Calculations on delta-GeS2 (space group I41/acd) with Boltzmann equation in r2SCAN+rVV10 yield a fraction of the phonon thermal conductivity carried by interband tunneling at 300 K (r2SCAN BTE) of 11.00 %, an anisotropy factor κ_lat(max)/κ_lat(min) at T = 300 K from the BTE with the r2SCAN meta-GGA of 1.38, a worst-direction phonon thermal conductivity kph at 300 K (Boltzmann transport, r2SCAN) of 1.66 W m⁻¹ K⁻¹, an average relative linewidth ⟨Γ/ω⟩ at 300 K from the r2SCAN phonon Boltzmann equation of 0.80 % and a direction-averaged lattice thermal conductivity κL at 300 K from dispersion-corrected r2SCAN of 1.9 W m⁻¹ K⁻¹.

Calculations on MgHgZn2Se4 (space group I-42m) with Boltzmann equation in r2SCAN+rVV10 yield a fraction of the phonon thermal conductivity carried by interband tunneling at 300 K (r2SCAN BTE) of 4.46 %, an anisotropy factor κ_lat(max)/κ_lat(min) at T = 300 K from the BTE with the r2SCAN meta-GGA of 1.31, a worst-direction phonon thermal conductivity kph at 300 K (Boltzmann transport, r2SCAN) of 1.97 W m⁻¹ K⁻¹, an average relative linewidth ⟨Γ/ω⟩ at 300 K from the r2SCAN phonon Boltzmann equation of 2.30 % and a κl,avg (300 K, phonon BTE, r2SCAN) of 2.38 W m⁻¹ K⁻¹.

Calculations on Mg2NbO2F3 (space group Pnma) with Boltzmann equation in r2SCAN yield a fraction of the phonon thermal conductivity carried by interband tunneling at 300 K (r2SCAN BTE) of 4.90 %, a r2SCAN anisotropy ratio (max/min) of the lattice thermal conductivity κL at 300 K of 4.6, a lowest directional κL at 300 K (r2SCAN) of 4.06 W m⁻¹ K⁻¹, a mean fractional phonon linewidth ⟨Γ/ω⟩ at T = 300 K from r²SCAN of 1.3 % and a κl,avg (300 K, phonon BTE, r2SCAN) of 10.67 W m⁻¹ K⁻¹.

Calculations on TaOBr2 (space group C2/m) with Boltzmann equation in r2SCAN+rVV10 yield a fraction of the phonon thermal conductivity carried by interband tunneling at 300 K (r2SCAN BTE) of 2.00 %, a lattice thermal conductivity anisotropy κ_max/κ_min at 300 K (dispersion-corrected r2SCAN) of 14.8, a worst-direction phonon thermal conductivity kph at 300 K (Boltzmann transport, r2SCAN) of 1.05 W m⁻¹ K⁻¹, a mean phonon Γ/ω (r2SCAN+vdW, 300 K) of 1.3 % and a κl,avg (300 K, phonon BTE, r2SCAN) of 9.30 W m⁻¹ K⁻¹.

With Boltzmann equation in r2SCAN+rVV10, we obtain for LaCo4Sn3Sb9 (space group P1) a fraction of the phonon thermal conductivity carried by interband tunneling at 300 K (r2SCAN BTE) of 3.87 %, an anisotropy factor κ_lat(max)/κ_lat(min) at T = 300 K from the BTE with the r2SCAN meta-GGA of 1.10, a worst-direction phonon thermal conductivity kph at 300 K (Boltzmann transport, r2SCAN) of 3.97 W m⁻¹ K⁻¹, an average relative linewidth ⟨Γ/ω⟩ at 300 K from the r2SCAN phonon Boltzmann equation of 0.73 % and a κl,avg (300 K, phonon BTE, r2SCAN) of 4.17 W m⁻¹ K⁻¹.

Calculations on Ti2Nb3Co4CuGe5 (space group C2) with Boltzmann equation in r2SCAN yield a fraction of the phonon thermal conductivity carried by interband tunneling at 300 K (r2SCAN BTE) of 1.62 %, an anisotropy factor κ_lat(max)/κ_lat(min) at T = 300 K from the BTE with the r2SCAN meta-GGA of 1.15, a worst-direction phonon thermal conductivity kph at 300 K (Boltzmann transport, r2SCAN) of 16.92 W m⁻¹ K⁻¹, an average relative linewidth ⟨Γ/ω⟩ at 300 K from the r2SCAN phonon Boltzmann equation of 0.36 % and an isotropic average of the lattice thermal conductivity at 300 K at the r2SCAN level of 18.1 W m⁻¹ K⁻¹.

With Boltzmann equation in r2SCAN+rVV10, we obtain for MgSb2Te4 (space group R-3m) a fraction of the phonon thermal conductivity carried by interband tunneling at 300 K (r2SCAN BTE) of 9.93 %, an anisotropy factor κ_lat(max)/κ_lat(min) at T = 300 K from the BTE with the r2SCAN meta-GGA of 2.96, a worst-direction phonon thermal conductivity kph at 300 K (Boltzmann transport, r2SCAN) of 0.68 W m⁻¹ K⁻¹, an average relative linewidth ⟨Γ/ω⟩ at 300 K from the r2SCAN phonon Boltzmann equation of 3.80 % and a κl,avg (300 K, phonon BTE, r2SCAN) of 1.57 W m⁻¹ K⁻¹.

With Boltzmann equation in r2SCAN, we obtain for NaCaTi2W2Co4GeAs5 (space group Pm) a fraction of the phonon thermal conductivity carried by interband tunneling at 300 K (r2SCAN BTE) of 2.57 %, a r2SCAN anisotropy ratio (max/min) of the lattice thermal conductivity κL at 300 K of 4.7, a lowest directional κL at 300 K (r2SCAN) of 2.32 W m⁻¹ K⁻¹, a mean fractional phonon linewidth ⟨Γ/ω⟩ at T = 300 K from r²SCAN of 0.7 % and a κl,avg (300 K, phonon BTE, r2SCAN) of 7.82 W m⁻¹ K⁻¹.

With Boltzmann equation in r2SCAN+rVV10, we obtain for HgZn3Se4 (space group Pmn21) a fraction of the phonon thermal conductivity carried by interband tunneling at 300 K (r2SCAN BTE) of 5.61 %, an anisotropy factor κ_lat(max)/κ_lat(min) at T = 300 K from the BTE with the r2SCAN meta-GGA of 1.25, a worst-direction phonon thermal conductivity kph at 300 K (Boltzmann transport, r2SCAN) of 2.27 W m⁻¹ K⁻¹, a mean phonon Γ/ω (r2SCAN+vdW, 300 K) of 2.4 % and a κl,avg (300 K, phonon BTE, r2SCAN) of 2.64 W m⁻¹ K⁻¹.

Calculations on BeCl2 (space group I-42d) with Boltzmann equation in r2SCAN+rVV10 yield a fraction of the phonon thermal conductivity carried by interband tunneling at 300 K (r2SCAN BTE) of 3.00 %, a lattice thermal conductivity anisotropy κ_max/κ_min at 300 K (dispersion-corrected r2SCAN) of 1.3, a worst-direction phonon thermal conductivity kph at 300 K (Boltzmann transport, r2SCAN) of 4.53 W m⁻¹ K⁻¹, a mean phonon Γ/ω (r2SCAN+vdW, 300 K) of 1.3 % and a κl,avg (300 K, phonon BTE, r2SCAN) of 5.05 W m⁻¹ K⁻¹.

With Boltzmann equation in r2SCAN, we obtain for Zn5SeS4 (space group I-4m2) a fraction of the phonon thermal conductivity carried by interband tunneling at 300 K (r2SCAN BTE) of 1.08 %, an anisotropy factor κ_lat(max)/κ_lat(min) at T = 300 K from the BTE with the r2SCAN meta-GGA of 1.33, a worst-direction phonon thermal conductivity kph at 300 K (Boltzmann transport, r2SCAN) of 14.83 W m⁻¹ K⁻¹, an average relative linewidth ⟨Γ/ω⟩ at 300 K from the r2SCAN phonon Boltzmann equation of 1.73 % and an isotropic average of the lattice thermal conductivity at 300 K at the r2SCAN level of 18.1 W m⁻¹ K⁻¹.

With Boltzmann equation in r2SCAN+rVV10, we obtain for Si2Te3 (space group P6122) (remark: relaxed again to an a axis 8% shorter than its try's) a fraction of the phonon thermal conductivity carried by interband tunneling at 300 K (r2SCAN BTE) of 19.00 % and an average relative linewidth ⟨Γ/ω⟩ at 300 K from the r2SCAN phonon Boltzmann equation of 1.40 %.

With Boltzmann equation in r2SCAN, we obtain for Cs2CuVTe3S (space group P-1) a fraction of the phonon thermal conductivity carried by interband tunneling at 300 K (r2SCAN BTE) of 47.08 %, an anisotropy factor κ_lat(max)/κ_lat(min) at T = 300 K from the BTE with the r2SCAN meta-GGA of 2.50, a worst-direction phonon thermal conductivity kph at 300 K (Boltzmann transport, r2SCAN) of 0.16 W m⁻¹ K⁻¹, an average relative linewidth ⟨Γ/ω⟩ at 300 K from the r2SCAN phonon Boltzmann equation of 6.40 % and an isotropic average of the lattice thermal conductivity at 300 K at the r2SCAN level of 0.25 W m⁻¹ K⁻¹.

Calculations on CuGaTeS (space group Cc) with Boltzmann equation in r2SCAN yield a fraction of the phonon thermal conductivity carried by interband tunneling at 300 K (r2SCAN BTE) of 0.96 %, an anisotropy factor κ_lat(max)/κ_lat(min) at T = 300 K from the BTE with the r2SCAN meta-GGA of 1.27, a worst-direction phonon thermal conductivity kph at 300 K (Boltzmann transport, r2SCAN) of 7.06 W m⁻¹ K⁻¹, an average relative linewidth ⟨Γ/ω⟩ at 300 K from the r2SCAN phonon Boltzmann equation of 1.85 % and an isotropic average of the lattice thermal conductivity at 300 K at the r2SCAN level of 8 W m⁻¹ K⁻¹.

With Boltzmann equation in r2SCAN+rVV10, we obtain for GeSbSe (space group C2/m) a fraction of the phonon thermal conductivity carried by interband tunneling at 300 K (r2SCAN BTE) of 1.00 %, a lattice thermal conductivity anisotropy κ_max/κ_min at 300 K (dispersion-corrected r2SCAN) of 4.7, a worst-direction phonon thermal conductivity kph at 300 K (Boltzmann transport, r2SCAN) of 1.23 W m⁻¹ K⁻¹, a mean phonon Γ/ω (r2SCAN+vdW, 300 K) of 1.4 % and a κl,avg (300 K, phonon BTE, r2SCAN) of 3.18 W m⁻¹ K⁻¹.

Calculations on TeSe2 (space group C2) with Boltzmann equation in r2SCAN+rVV10 yield a fraction of the phonon thermal conductivity carried by interband tunneling at 300 K (r2SCAN BTE) of 1.89 %, an anisotropy factor κ_lat(max)/κ_lat(min) at T = 300 K from the BTE with the r2SCAN meta-GGA of 3.31, a worst-direction phonon thermal conductivity kph at 300 K (Boltzmann transport, r2SCAN) of 1.11 W m⁻¹ K⁻¹, an average relative linewidth ⟨Γ/ω⟩ at 300 K from the r2SCAN phonon Boltzmann equation of 2.09 % and a κl,avg (300 K, phonon BTE, r2SCAN) of 2.11 W m⁻¹ K⁻¹.

With Boltzmann equation in r2SCAN+rVV10, we obtain for Cd3Te2S (space group P3m1) a fraction of the phonon thermal conductivity carried by interband tunneling at 300 K (r2SCAN BTE) of 2.95 %, an anisotropy factor κ_lat(max)/κ_lat(min) at T = 300 K from the BTE with the r2SCAN meta-GGA of 1.13, a worst-direction phonon thermal conductivity kph at 300 K (Boltzmann transport, r2SCAN) of 2.89 W m⁻¹ K⁻¹, an average relative linewidth ⟨Γ/ω⟩ at 300 K from the r2SCAN phonon Boltzmann equation of 2.97 % and a κl,avg (300 K, phonon BTE, r2SCAN) of 3.13 W m⁻¹ K⁻¹.

With Boltzmann equation in r2SCAN+rVV10, we obtain for BeGeN2 (space group Pna21) a fraction of the phonon thermal conductivity carried by interband tunneling at 300 K (r2SCAN BTE) of 0.00 %, an anisotropy factor κ_lat(max)/κ_lat(min) at T = 300 K from the BTE with the r2SCAN meta-GGA of 1.06, a worst-direction phonon thermal conductivity kph at 300 K (Boltzmann transport, r2SCAN) of 69.07 W m⁻¹ K⁻¹, an average relative linewidth ⟨Γ/ω⟩ at 300 K from the r2SCAN phonon Boltzmann equation of 0.20 % and a direction-averaged lattice thermal conductivity κL at 300 K from dispersion-corrected r2SCAN of 71.6 W m⁻¹ K⁻¹.

With Boltzmann equation in r2SCAN, we obtain for α-Mg3N2 a fraction of the phonon thermal conductivity carried by interband tunneling at 300 K (r2SCAN BTE) of 7.22 %, an anisotropy factor κ_lat(max)/κ_lat(min) at T = 300 K from the BTE with the r2SCAN meta-GGA of 1.00, a worst-direction phonon thermal conductivity kph at 300 K (Boltzmann transport, r2SCAN) of 14.47 W m⁻¹ K⁻¹, an average relative linewidth ⟨Γ/ω⟩ at 300 K from the r2SCAN phonon Boltzmann equation of 1.07 %, a κl,avg (300 K, phonon BTE, r2SCAN) of 14.47 W m⁻¹ K⁻¹ and a r²SCAN κl,avg at T = 300 K and grain size d = 20 nm of 4.7 W m⁻¹ K⁻¹.

Calculations on Sc2Ti2O7 (space group C2/m) with Boltzmann equation in r2SCAN yield a fraction of the phonon thermal conductivity carried by interband tunneling at 300 K (r2SCAN BTE) of 8.20 %, an anisotropy factor κ_lat(max)/κ_lat(min) at T = 300 K from the BTE with the r2SCAN meta-GGA of 1.18, a worst-direction phonon thermal conductivity kph at 300 K (Boltzmann transport, r2SCAN) of 6.42 W m⁻¹ K⁻¹, an average relative linewidth ⟨Γ/ω⟩ at 300 K from the r2SCAN phonon Boltzmann equation of 2.92 %, a κl,avg (300 K, phonon BTE, r2SCAN) of 6.87 W m⁻¹ K⁻¹ and a r²SCAN κl,avg at T = 300 K and grain size d = 20 nm of 3.2 W m⁻¹ K⁻¹.

Calculations on K2LiVO4 (space group C2/m) with Boltzmann equation in r2SCAN yield a fraction of the phonon thermal conductivity carried by interband tunneling at 300 K (r2SCAN BTE) of 33.00 %, an anisotropy factor κ_lat(max)/κ_lat(min) at T = 300 K from the BTE with the r2SCAN meta-GGA of 1.24, a worst-direction phonon thermal conductivity kph at 300 K (Boltzmann transport, r2SCAN) of 1.07 W m⁻¹ K⁻¹, an average relative linewidth ⟨Γ/ω⟩ at 300 K from the r2SCAN phonon Boltzmann equation of 5.50 % and an isotropic average of the lattice thermal conductivity at 300 K at the r2SCAN level of 1.16 W m⁻¹ K⁻¹.

With Boltzmann equation in r2SCAN+rVV10, we obtain for PbPtSe3 (space group Cmcm) a fraction of the phonon thermal conductivity carried by interband tunneling at 300 K (r2SCAN BTE) of 2.85 % and an average relative linewidth ⟨Γ/ω⟩ at 300 K from the r2SCAN phonon Boltzmann equation of 1.49 %.

With Boltzmann equation in r2SCAN+rVV10, we obtain for CsKSb (space group Pnma) a fraction of the phonon thermal conductivity carried by interband tunneling at 300 K (r2SCAN BTE) of 25.93 %, an anisotropy factor κ_lat(max)/κ_lat(min) at T = 300 K from the BTE with the r2SCAN meta-GGA of 1.24, a worst-direction phonon thermal conductivity kph at 300 K (Boltzmann transport, r2SCAN) of 0.38 W m⁻¹ K⁻¹, an average relative linewidth ⟨Γ/ω⟩ at 300 K from the r2SCAN phonon Boltzmann equation of 4.62 % and a direction-averaged lattice thermal conductivity κL at 300 K from dispersion-corrected r2SCAN of 0.43 W m⁻¹ K⁻¹.

With Boltzmann equation in r2SCAN+rVV10, we obtain for Cd2ZnSe3 (space group Imm2) a fraction of the phonon thermal conductivity carried by interband tunneling at 300 K (r2SCAN BTE) of 1.94 %, an anisotropy factor κ_lat(max)/κ_lat(min) at T = 300 K from the BTE with the r2SCAN meta-GGA of 1.17, a worst-direction phonon thermal conductivity kph at 300 K (Boltzmann transport, r2SCAN) of 4.71 W m⁻¹ K⁻¹, an average relative linewidth ⟨Γ/ω⟩ at 300 K from the r2SCAN phonon Boltzmann equation of 2.32 % and a κl,avg (300 K, phonon BTE, r2SCAN) of 5.08 W m⁻¹ K⁻¹. In experiments on Cd2ZnSe3 (alloy, P63mc), the thermal conductivity is 2.449 W/(m K) (295 K, photopyroelectric diffusivity and effusivity).